First-principles data

SrYAuSe3 (space group Cmcm), Lu substituting for Y, 16.7% Lu by HSE06 => lattice constant a 4.136 Å, lattice constant b 13.81 Å, lattice constant c 10.70 Å, mean distance from the doped site to its 6 nearest neighbours 2.874 Å, change in volume per atom -0.102 %
Mg12AuIn3 (space group P4/mmm), Cd substituting for In (site 1 of 2), 1 in 6 by r²SCAN => lattice constant a 4.409 Å, lattice constant c 17.52 Å, mean distance from the doped site to its 12 nearest neighbours 3.129 Å, change in volume per atom -0.404 %
Si5C (space group Cm), Sb substituting for Si (site 5 of 10), 10% Sb by r²SCAN => lattice constant a 12.01 Å, lattice constant b 3.773 Å, lattice constant c 10.28 Å, mean distance from the doped site to its 3 nearest neighbours 2.258 Å, change in volume per atom 7.380 %
Mg-Au compound Mg2Au (space group Pnma) by r²SCAN => lattice constant a 6.021 Å, lattice constant b 4.466 Å, lattice constant c 8.443 Å; vs expt.: a = 6.114, b = 4.52, c = 8.256 Å (diffraction, on the paper's own axes)
Ba-Ca-Hg-Bi compound BaCaHgBi2 (space group Cmc21) by PBEsol => lattice constant a 4.839 Å, lattice constant b 18.53 Å, lattice constant c 7.435 Å, density 7.929 g/cm³, mean distance to the nearest neighbour 3.110 Å, shortest distance between two atoms 2.936 Å
sodium silver copper phosphide Na4AgCuP2 (space group C2/m), mercury atom occupying a copper lattice site, site fraction 1/4 by r²SCAN => lattice constant a 7.015 Å, lattice constant b 8.639 Å, lattice constant c 5.472 Å, mean distance from the doped site to its 2 nearest neighbours 2.440 Å, change in volume per atom 1.964 %
calcium gallium oxide Ca3GaO (space group Pm-3m), lead atom occupying a gallium lattice site, site fraction 1/7 by r²SCAN => lattice constant a 4.779 Å, mean distance from the doped site to its 12 nearest neighbours 3.399 Å, change in volume per atom 0.574 %
ordered Mg0.5Hg0.5SiP2 (space group I-4) by r²SCAN => lattice constant a 5.674 Å, lattice constant c 10.43 Å
Pb4Sn3S4Se3 (space group Cm), arsenic atom occupying a selenium lattice site (site 1 of 3), site fraction 1/9 by PBEsol => lattice constant a 7.217 Å, lattice constant b 4.199 Å, lattice constant c 23.92 Å, mean distance from the doped site to its 6 nearest neighbours 2.902 Å, change in volume per atom -0.594 %
orthorhombic Cu2GeSe3 (space group Imm2) by r²SCAN => lattice constant a 3.986 Å, lattice constant b 11.73 Å, lattice constant c 5.541 Å, density 5.600 g/cm³, mean distance to the nearest neighbour 2.386 Å, shortest distance between two atoms 2.375 Å; vs expt.: a = 5.589, c = 5.485 Å (298 K, on the paper's own axes), density 5.57 g/cm³
silicon disulfide (SiS2) (space group P21/c), indium atom occupying a silicon lattice site, 12.5% In-doped by r2SCAN+D3(BJ) => lattice constant a 6.278 Å, lattice constant b 7.802 Å, lattice constant c 5.953 Å, mean distance from the doped site to its 4 nearest neighbours 2.468 Å, change in volume per atom 1.523 %
Fe-Co compound Fe5Co (space group P-3m1) by PBEsol => lattice constant a 3.959 Å, lattice constant c 4.853 Å, density 8.525 g/cm³, mean distance to the nearest neighbour 2.421 Å, shortest distance between two atoms 2.420 Å
K2NiF4-type Ba2ZrO4, calcium atom occupying a barium lattice site, site fraction 1/10 by r²SCAN => lattice constant a 4.182 Å, lattice constant c 13.37 Å, mean distance from the doped site to its 9 nearest neighbours 2.828 Å, change in volume per atom -1.398 %
wolframite-type ScNbO4 (space group P2/c), Au substituting for Sc, 1 in 4 by HSE06 => lattice constant a 4.805 Å, lattice constant b 5.721 Å, lattice constant c 5.110 Å, mean distance from the doped site to its 6 nearest neighbours 2.163 Å, change in volume per atom 1.271 %
La-Cu-Zn compound La3Cu4Zn7 (space group C2/m) by r²SCAN => lattice constant a 15.66 Å, lattice constant b 4.373 Å, lattice constant c 8.902 Å
Ti-Ir compound Ti5Ir3 (space group P63/mcm) by r²SCAN => lattice constant a 7.588 Å, lattice constant c 5.094 Å